CuAu<sub>5</sub> (P4/mmm, #123), (110)-oriented surface, film thickness 6.1 Å; r²SCAN; computed E<sub>gap</sub> 0.00 eV
AsTe<sub>2</sub>, film with its surfaces parallel to the (0001) planes, thickness ≈ 11 Å, S substituted for the outermost Te; DFT-LDA; computed E<sub>gap</sub> 0.00 eV
HgAsP, film with its surfaces parallel to the (11-20) planes, about 9 Å thick, orientation given in the ordered crystal's axes, with bismuth in place of the outermost phosphorus; SG4; computed E<sub>gap</sub> 0.00 eV
Cu<sub>4</sub>Ag<sub>5</sub> (Fmm2, #42), (010)-oriented surface, film thickness 11.8 Å; r2SCAN+SOC; computed E<sub>gap</sub> 0.00 eV
Ti3CrN4 (R-3m), (11-20) surface, 5.9 Å film; HSE; computed E<sub>gap</sub> 0.00 eV
TaBa<sub>2</sub>Li<sub>3</sub>N<sub>4</sub> (C2/c, #15), (001)-oriented surface, film thickness 9.6 Å; GW (G₀W₀@PBEsol); computed E<sub>gap</sub> 2.19 eV
CaAuAl2 (Cmcm), (001) surface, 7.0 Å film; HSEsol; computed E<sub>gap</sub> 0.00 eV
ordered In<sub>0.75</sub>Ga<sub>0.25</sub>As (Amm2, #38); HSE; computed E<sub>gap</sub> 0.56 eV; vs expt.: In0.75Ga0.25As (alloy, F-43m): band gap 0.57 eV (13 K, photoluminescence)